Calculated properties

## RuBi24As7S48 [P1]
r2SCAN+rVV10 results
remark: the magnetic order is undecided
max. atomic moment: 0.53 μB
Js: 0.01 T
FM stabilisation energy against the most favourable competing order: 0.0 meV per magnetic atom

## Fe2LuBC [Cmcm]
r²SCAN results
max. atomic moment: 1.87 μB
Js: 0.00 T
magnitude of the spin polarisation P at the Fermi energy: 0.00 %
FM stabilisation energy against the most favourable competing order: -99 meV per magnetic atom

## Mo2WO6 [P4_2/mnm]
r2SCAN+U results
max. atomic moment: 1.67 μB
Js: 0.00 T
FM stabilisation energy against the most favourable competing order: -66 meV per magnetic atom

## WTa7Ba8O16N8 [P4mm]
r2SCANh results
max. atomic moment: 0.29 μB
Js: 0.00 T
FM stabilisation energy against the most favourable competing order: -58 meV per magnetic atom

## CrCuO4 [Cmcm]
GGA-PBEsol results
max. atomic moment: 0.58 μB
Js: 0.17 T
magnitude of the spin polarisation P at the Fermi energy: 91 %
FM stabilisation energy against the most favourable competing order: 12 meV per magnetic atom

## PdSi15C16 [Cm]
r²SCAN results
max. atomic moment: 0.40 μB
Js: 0.00 T
FM stabilisation energy against the most favourable competing order: -17 meV per magnetic atom

## Ti5In2Al [I4/mmm]
r2SCAN+rVV10 results
remark: the magnetic order is undecided
max. atomic moment: 0.55 μB
Js: 0.00 T
magnitude of the spin polarisation P at the Fermi energy: 0.00 %

## CuFeO5P [Pnma]
r2SCAN+U results
max. atomic moment: 3.94 μB
Js: 0.00 T
FM stabilisation energy against the most favourable competing order: -59 meV per magnetic atom

## Na2MnF8 [Pnma]
r2SCAN+rVV10 results
remark: the magnetic order is undecided
max. atomic moment: 1.33 μB
Js: 0.10 T
FM stabilisation energy against the most favourable competing order: 0.0 meV per magnetic atom

## GeV2O6 [P-1]
r2SCAN+U results
remark: the magnetic order is undecided
max. atomic moment: 0.81 μB
Js: 0.25 T
FM stabilisation energy against the most favourable competing order: 0.0 meV per magnetic atom

## Mo2SrO4 [I4_1/amd]
r2SCAN+U results
max. atomic moment: 1.77 μB
Js: 0.00 T
FM stabilisation energy against the most favourable competing order: -42 meV per magnetic atom

## GaCo4Ge3 [R3]
GGA-PBEsol results
max. atomic moment: 0.27 μB
Js: 0.12 T
magnitude of the spin polarisation P at the Fermi energy: 70 %
FM stabilisation energy against the most favourable competing order: 4 meV per magnetic atom

## LuTiO3 [Pnma]
r2SCAN+U results
max. atomic moment: 0.68 μB
Js: 0.21 T
FM stabilisation energy against the most favourable competing order: 4 meV per magnetic atom

## Co4YSm [F-43m]
r²SCAN results
remark: 4f moments left out
max. atomic moment: 1.45 μB
Js: 0.49 T
magnitude of the spin polarisation P at the Fermi energy: 80 %
FM stabilisation energy against the most favourable competing order: 16 meV per magnetic atom

## LuMoO4 [C2/c]
r²SCAN results
max. atomic moment: 0.46 μB
Js: 0.00 T
FM stabilisation energy against the most favourable competing order: -3 meV per magnetic atom

## NbBi24Sb7S48 [P1]
r2SCAN+rVV10 results
remark: the magnetic order is undecided
max. atomic moment: 1.11 μB
Js: 0.01 T
FM stabilisation energy against the most favourable competing order: 0.0 meV per magnetic atom

## Sc6Mg2O [Fm-3m]
r2SCAN+rVV10 results
remark: the magnetic order is undecided
max. atomic moment: 0.08 μB
Js: 0.07 T
magnitude of the spin polarisation P at the Fermi energy: 21 %
FM stabilisation energy against the most favourable competing order: 1 meV per magnetic atom

## La36W5AsO72 [P-1]
r²SCAN results
remark: the magnetic order is undecided
max. atomic moment: 0.20 μB
Js: 0.01 T

## Fe2Zn [Cmcm]
r²SCAN results
max. atomic moment: 2.77 μB
Js: 1.64 T
magnitude of the spin polarisation P at the Fermi energy: 46 %
FM stabilisation energy against the most favourable competing order: 39 meV per magnetic atom

## CrPSe3 [C2/m]
r2SCAN+rVV10 results
remark: the magnetic order is undecided
max. atomic moment: 2.87 μB
Js: 0.32 T
lab value: ordered moment = 3.2 μB (for Cr, 25 K, neutron powder diffraction)

## CdSr3O [P4/mmm]
r2SCAN+rVV10 results
max. atomic moment: 0.19 μB
Js: 0.00 T
magnitude of the spin polarisation P at the Fermi energy: 0.00 %
FM stabilisation energy against the most favourable competing order: -26 meV per magnetic atom

## MnPt2Si [Pnma]
r²SCAN results
max. atomic moment: 4.13 μB
Js: 0.82 T
magnitude of the spin polarisation P at the Fermi energy: 17 %
FM stabilisation energy against the most favourable competing order: 14 meV per magnetic atom

## Nb8ZrY7O32 [P1]
r2SCANh results
remark: the magnetic order is undecided
max. atomic moment: 0.41 μB
Js: 0.02 T

## ZrVW [Imma]
r²SCAN results
remark: the magnetic order is undecided
max. atomic moment: 0.39 μB
Js: 0.00 T
magnitude of the spin polarisation P at the Fermi energy: 0.00 %
FM stabilisation energy against the most favourable competing order: -2 meV per magnetic atom

## YCa [R-3m]
r2SCAN+rVV10 results
remark: the magnetic order is undecided
max. atomic moment: 0.35 μB
Js: 0.10 T
magnitude of the spin polarisation P at the Fermi energy: 8 %
FM stabilisation energy against the most favourable competing order: 0.0 meV per magnetic atom

## Fe31Ba [Fm-3m]
r²SCAN results
max. atomic moment: 2.83 μB
Js: 2.43 T
magnitude of the spin polarisation P at the Fermi energy: 67 %
FM stabilisation energy against the most favourable competing order: 156 meV per magnetic atom

## VRh7Se36Cl24 [P1]
r2SCAN+rVV10 results
remark: the magnetic order is undecided
max. atomic moment: 1.59 μB
Js: 0.01 T
FM stabilisation energy against the most favourable competing order: 0.0 meV per magnetic atom

## ZnCa2Ba2 [I4/mmm]
r2SCAN+rVV10 results
max. atomic moment: 0.08 μB
Js: 0.02 T
magnitude of the spin polarisation P at the Fermi energy: 13 %

## Pt40Fe15Sc [P1]
r²SCAN results
max. atomic moment: 3.45 μB
Js: 0.89 T
magnitude of the spin polarisation P at the Fermi energy: 56 %
FM stabilisation energy against the most favourable competing order: 26 meV per magnetic atom

## Pd3CaP16F48 [R3m]
r2SCAN+rVV10 results
remark: the magnetic order is undecided
max. atomic moment: 0.22 μB
Js: 0.02 T

## PrFe2Ge2 [I4/mmm]
r²SCAN results
remark: 4f moments left out
max. atomic moment: 2.84 μB
Js: 0.71 T
magnitude of the spin polarisation P at the Fermi energy: 36 %
FM stabilisation energy against the most favourable competing order: 20 meV per magnetic atom
lab value: saturation moment per atom = 0.6 μB (in a saturating field, along c, 2 K, SQUID magnetisation at 55 kOe)

## FeMnB3 [Cmcm]
r²SCAN results
max. atomic moment: 2.59 μB
Js: 0.00 T
magnitude of the spin polarisation P at the Fermi energy: 0.00 %
FM stabilisation energy against the most favourable competing order: -77 meV per magnetic atom